compound & symmetry & system & theory & calculated band gap [eV] & expt. \\
\hline
rocksalt RbBr & No. 225 & - & HSE06 & 5.4 & band gap = 7.4 eV (rocksalt) \\
monoclinic SiGe$_2$N$_4$ & No. 11 & - & PBE & 2.7 & - \\
LaIrIn5 & P4/mmm & +1.6% biaxial strain in the (001) plane & r²SCAN & 0.0 & - \\
rhombohedral ScBi$_3$O$_6$ & No. 146 & - & HSEsol & 3.3 & - \\
monoclinic SnGe$_3$Se$_4$ & No. 6 & ε_[010] = -1.5%, uniaxial & GW (G₀W₀@PBE) & 0.8 & - \\
VTe$_2$ & - & two-dimensional structure & r²SCAN & 0.0 & - \\
orthorhombic ScNbSi$_2$ & No. 26 & -0.5% (001) biaxial strain & PBE & 0.0 & - \\
trigonal TiCoNiSi$_6$ & No. 156 & - & PBEsol & 0.0 & - \\
BiNbS2Se2 & - & sheet & PBE & 0.4 & - \\
monoclinic HfW$_2$ZrO$_8$ & No. 10 & - & r²SCAN & 0.0 & - \\
trigonal TiO$_2$ & No. 154 & -0.75% (0001) biaxial strain & GFN1-xTB (tight binding) & 3.1 & unstrained TiO2 (phase not stated): band gap = 3.1 eV (approximate) \\
WMoSe4 & P-6m2 & - & GW (G₀W₀@PBEsol) & 1.1 & Mo0.5W0.5Se2 (monolayer, P63/mmc): optical gap = 1.63 eV (monolayer, 12 K, photoluminescence) \\
GeSiO4 & P63 & at 12 GPa & PBEsol & 4.5 & - \\
orthorhombic SnSiO$_4$ & No. 65 & - & LDA & 2.4 & - \\
Cd6Se5Te & R3 & - & HSEsol & 1.5 & - \\
BaHfSi₃O₉ & No. 188 & - & BLYP & 4.7 & - \\